| Formula | Space group | Case | Theory | Result | experiment |
|---|---|---|---|---|---|
| barium zinc niobium oxide (Ba3ZnNb2O9) | P-3m1, trigonal | - | r2SCAN, quasi-harmonic to first order | r²SCAN orientation-averaged coefficient of linear thermal expansion at room temperature 10.7 ×10⁻⁶ K⁻¹; linear thermal expansivity α averaged from 300 K to 1000 K using the r2SCAN meta-GGA 11.7 ×10⁻⁶ K⁻¹; r2SCAN Grüneisen parameter γ at room temperature 1.88; αV BT (300 K, r²SCAN) 4.63 MPa/K | - |
| ordered Ta0.625Nb0.375 | P4/mmm, tetragonal | (110) slab | DFT-r2SCAN | surface energy per unit area 2.42 J/m^2 | - |
| SrTi2Nb2O6 | P4/mmm, tetragonal | (110) slab | DFT-r2SCAN | surface energy per unit area 1.41 J/m^2 | - |
| γ-TeO2 | P212121 | - | DFT-r2SCAN | volume 15.8 Å³/atom | volume = 15.23 Å³/atom (diffraction) |
| trigonal lanthanum trifluoride | - | non-spin-polarized | DFT-r2SCAN | theoretical band-gap energy 7.06 eV | LaF3 (P-3c1): band gap = 10.0 eV (approximate) |
| ScZr2N3 | Immm, orthorhombic | (103) slab | DFT-PBEsol | work function 2.27 eV | - |
| SrMg2As2 | P-3m1, trigonal | - | r2SCAN+rVV10 | crystal elongation from the Wulff construction 1.078; flatness of the equilibrium crystal habit 1; Wulff area ratio A_{hkl}/A_total for the dominant form 89 %; weighted surface energy of the Wulff shape 0.69 J/m^2; 5 nm particle formation energy -1.008 eV per atom; Wulff crystal sphericity 0.84 | - |
| Ru2Ir2PtB5 | Imm2, orthorhombic | - | DFT-r2SCAN | formation energy per atom -0.29 eV per atom | - |